DFT results

| crystal | symmetry | system | method | remark | result | expt. |
|---|---|---|---|---|---|---|
| TlGaSSe | - | 2D sheet | HSE06@PBE | doubtful | EA 4.1 eV | - |
| ordered MgSn0.5Ge0.5O3 | #146 | - | HSE06 hybrid DFT | - | theoretical VBM–CBM gap 4.7 eV | - |
| rocksalt SiC | #225 | (001) in-plane biaxial strain of +3%, no out-of-plane cell relaxation | PET-OMat-S (machine-learned potential) | without LO-TO splitting | highest phonon wavenumber at q = 0 (without LO–TO splitting) 425 cm-1 | unstrained SiC (3C (zinc blende), F-43m): highest zone-centre phonon = 797.5 cm⁻¹ (292 K, FTIR reflectance) |
| BaSn | Cmcm | - | PET-OMat-S (machine-learned potential) | - | V/N 41 Å3/atom | volume = 38.53 Å³/atom (diffraction) |
| TaW2 | I4/mmm | - | DFT (PBEsol) | - | V/N 16 Å3/atom | - |
| TiSnS4 | #82 | uniaxial strain ε = -3% along [001] | PET-OMAD-S (machine-learned potential) | - | energy relative to the unstrained structure 0.956 meV atom⁻¹; σ_uniaxial (tensile > 0) -0.400 GPa | - |
| Cu3TaTe3Se | #160 | under biaxial strain of +1.2% in the (10-10) plane | r²SCAN0 | - | theoretical Eg^dir 3.196 eV | - |
| Al4Se3S | P3m1 | - | PBE+D3(BJ) | - | ΔEf -0.7 eV per atom | - |